DFT results

- Zn3SO2(110) slab (space group Cmc2_1), 15.3 Å film: r²SCAN computed band gap 2.1 eV
- InGa3O6 (space group R3): r²SCAN energy of formation -2.0 eV per atom
- wurtzite zinc telluride(10-10) slab (space group P6_3mc), 15.1 Å film: HSE06@PBE ionization potential 5.7 eV [experimental value: ZnTe (phase not stated): ionisation energy 5.76 eV (photothreshold)]
- Sb8Te3Se2S7 (space group Pm): PBE+D3(BJ) mean distance from Se to its 2 nearest neighbours 2.733 Å, mean distance from Te to its 2 nearest neighbours 2.933 Å
- Sn4S5Se3 (space group Pm), two-dimensional structure, 1 layer: PBE+D3(BJ)+SOC (remark: doubtful: it includes the strain energy of another functional's geometry) energy of formation -0.4 eV per atom
- Si3Ge5 (space group P-43m): GGA-PBE transverse speed of sound in a polycrystal 3.580 km/s, elastic Debye temperature 416.3 K
- LiAg3 (space group Fm-3m): PET-OMAD-S (machine-learned potential) volume 16 Å³ per atom
- In3GaTe2Se2 (space group P3m1): PBE+D3(BJ) lattice constant a 4.117 Å, lattice constant c 16.93 Å
- zincblende gallium phosphide(110) slab (space group F-43m), 11.6 Å film: HSE06@PBE ionization potential 5.7 eV [experimental value: ionisation energy 5.95 eV ((110) face)]
- In2NAs (space group Pmn2_1): r²SCAN volume 21 Å³ per atom
- C54 TiSi2 (space group Fddd), (001) surface, 10.7 Å film: GGA-PBE density of states within about 0.2 eV of the Fermi level 0.591 states/eV per atom
- GeSiO4(001) slab (space group P2_1), 7.0 Å film: HSE06@PBE ionization potential 9.5 eV
- In3GaPSb3 (space group Cm): GGA-PBEsol density of states within about 0.4 eV of the Fermi level 0.096 states/eV per atom, energy of mixing from In4PSb3 and Ga4PSb3 in the Cm structure 34.52 meV/atom
- FePdSi2(001) slab (space group P2_1), 4.7 Å film: GGA-PBE (remark: doubtful) ionization potential 4.8 eV
- potassium molybdate (space group Fd-3m), vanadium at the Mo position, 12.5% V: PBE0 computed widest gap near the Fermi level 4.130 eV, computed gap between filled and empty levels 2.140 eV, net spin moment of the cell 1 μB, largest spin moment on one atom 0.266 μB
- TiNbRu4Al2 (space group R-3m), neutral Ti vacancy, 32-atom cell: GGA-PBEsol (remark: doubtful) density of states within about 0.4 eV of the Fermi level 0.596 states/eV per atom
- titanium dioxide (space group Pnma): AM05 computed smallest direct gap 3.120 eV [experimental value: TiO2 (anatase, I41/amd): smallest direct gap 3.5 eV]
- W2Co2BP (space group Pmn2_1): MACE-MPA-0 (machine-learned potential) shear modulus (Hill average) 139.4 GPa, Young's modulus (Hill average) 366.8 GPa, Poisson's ratio (Hill average) 0.315, longitudinal speed of sound in a polycrystal 6.257 km/s, transverse speed of sound in a polycrystal 3.250 km/s, elastic Debye temperature 486.1 K
- LiAgF4 (space group P2_1/c): rev-vdW-DF2 (remark: doubtful: it includes the strain energy of another functional's geometry) energy of formation -1.7 eV per atom
- TeS3 (space group Im-3m): GGA-PBEsol density of states within about 0.2 eV of the Fermi level 0.598 states/eV per atom
- Cs2PbCdBrCl5 (space group Pmmm): GGA-PBEsol volume 33 Å³ per atom
- GeSc2Se2Te2 (space group Imm2): PW91 (remark: doubtful: it includes the strain energy of another functional's geometry) energy of formation -1.0 eV per atom
- Ta2O5 (space group Cmmm), (100) surface, 5.8 Å film: GGA-PBEsol electron affinity 3.9 eV [experimental value: Ta2O5 (phase not stated): electron affinity 3.3 eV]
- Cd2STe (space group R3m), neutral native Te interstitial, 28-atom cell: HSE computed widest gap near the Fermi level 1.359 eV, computed gap between filled and empty levels 1.359 eV
- ScB7N8 (space group Cm), neutral N vacancy (site 4 of 8), 48-atom cell, from the pure elements: MACE-MPA-0 (machine-learned potential) (remark: doubtful: it includes the strain energy of another functional's geometry) defect formation energy 5.5 eV
- SnGe3Si2N8 (space group R3m), neutral Sn-on-Si antisite (4-fold site), 28-atom cell, from the pure elements: GGA-PBEsol defect formation energy 2.3 eV
- manganese phosphide(100) slab (space group Pnma), 5.1 Å film: RPBE computed band gap 0.0 eV [experimental value: bulk MnP (Pnma): band gap 0 eV (a metal, no gap)]
- alpha-tin monoxide (space group P4/nmm): PBE+D2 density of states within about 0.2 eV of the Fermi level 0.035 states/eV per atom
- β-silicon nitride(0001) slab, 7.3 Å film: GGA-PBEsol ionization potential 5.8 eV
- aluminum sulfide(10-11) slab (space group R-3c), 5.0 Å film: GGA-PBE ionization potential 6.2 eV
- TiPd2PtSi3Ge (space group Pm): GGA-PBE density of states within about 0.4 eV of the Fermi level 0.528 states/eV per atom
- GaB3N3As (space group Cm), sheet, 1 layer: r²SCAN (remark: doubtful) electron affinity 2.7 eV